Calculated properties

Formula, Space group, Functional, Remark, Result, experiment
K3Ho2YSe6, "C2/m, monoclinic", HSE06, 4f levels left out, theoretical Eg (direct) 3.29 eV, -
InPTe4, P-42c, HSE06, -, theoretical Eg (direct) 1.03 eV; theoretical Eg (with SOC) 0.98 eV; theoretical smallest direct gap including spin–orbit coupling (SOC) 1.00 eV, -
Zn2PtO4, "Imma, orthorhombic", r2SCAN, -, theoretical Eg (direct) 1.42 eV; theoretical Eg (with SOC) 1.09 eV, -
Cs3Mn2Cl7, I4/mmm, HSE06, -, theoretical Eg (direct) 5.58 eV, -
tin(IV) sulfite, "P21/c, monoclinic", HSE06, -, theoretical Eg (direct) 4.66 eV; theoretical Eg (with SOC) 4.38 eV; theoretical smallest direct gap including spin–orbit coupling (SOC) 4.66 eV, -
Na3In2GaO6, "C2/m, monoclinic", HSE06, -, theoretical Eg (direct) 3.99 eV; theoretical Eg (with SOC) 3.90 eV, -
Li8Mn2Pa2O11, P1, r2SCAN+U, -, theoretical Eg (direct) 2.38 eV; theoretical Eg (with SOC) 2.31 eV, -
KCdPdCl6, "C2, monoclinic", HSE06, -, theoretical Eg (direct) 2.01 eV, -
Hg2NiF8, "C2/m, monoclinic", r2SCAN+U+rVV10, -, theoretical Eg (direct) 1.30 eV; theoretical Eg (with SOC) 1.15 eV; theoretical smallest direct gap including spin–orbit coupling (SOC) 1.19 eV, -
Rb3Ca2NpS6, "C2/m, monoclinic", HSE06, -, theoretical Eg (direct) 2.07 eV, -
NiV2O6, Amm2, HSE06, -, theoretical Eg (direct) 3.34 eV, -
TlMnVCl6, "C2, monoclinic", HSE06, -, theoretical Eg (direct) 2.31 eV; theoretical Eg (with SOC) 2.23 eV, -
CsAgSrCl4, P21/m, HSE06, -, theoretical Eg (direct) 4.80 eV; theoretical Eg (with SOC) 4.71 eV, -
Sr2TbPaO6, "P21/c, monoclinic", HSE06, 4f levels left out, theoretical Eg (direct) 5.54 eV; theoretical Eg (with SOC) 5.09 eV; theoretical smallest direct gap including spin–orbit coupling (SOC) 5.19 eV, -
Rb3Np(PO4)2, "C2/m, monoclinic", HSE06, -, theoretical Eg (direct) 3.26 eV, -
Cs3Ca2InCl9, "P-3m1, trigonal", r2SCAN+rVV10, -, theoretical Eg (direct) 0.67 eV, -
Ca2GeSe4, "Ama2, orthorhombic", HSE06, -, theoretical Eg (direct) 2.51 eV; theoretical Eg (with SOC) 2.49 eV, -
Rb3Ac2USe6, "C2/m, monoclinic", HSE06, -, theoretical Eg (direct) 1.47 eV, -
cubic strontium manganite, -, HSE06, -, theoretical Eg (direct) 1.90 eV, "SrMnO3 (4H hexagonal perovskite, P63/mmc): band gap = 2.5 eV (film, UV-Vis transmission)"
NaNpTiO6, "P-31c, trigonal", r2SCAN, -, theoretical Eg (direct) 1.43 eV; theoretical Eg (with SOC) 1.15 eV, -
AgBiF4, "P4/mmm, tetragonal", HSE06, -, theoretical Eg (direct) 3.91 eV; theoretical Eg (with SOC) 3.27 eV; theoretical smallest direct gap including spin–orbit coupling (SOC) 3.33 eV, -
SnSb2Te4, "R-3m, rhombohedral", HSE06, -, theoretical Eg (direct) 0.46 eV; theoretical Eg (with SOC) 0.09 eV; theoretical smallest direct gap including spin–orbit coupling (SOC) 0.09 eV, -
BaCl2F8, "I-4, tetragonal", HSE06, -, theoretical Eg (direct) 5.52 eV; theoretical Eg (with SOC) 5.49 eV, -
PuGeI6, "C2/m, monoclinic", r2SCAN+rVV10, -, theoretical Eg (direct) 0.33 eV; theoretical Eg (with SOC) 0.23 eV, -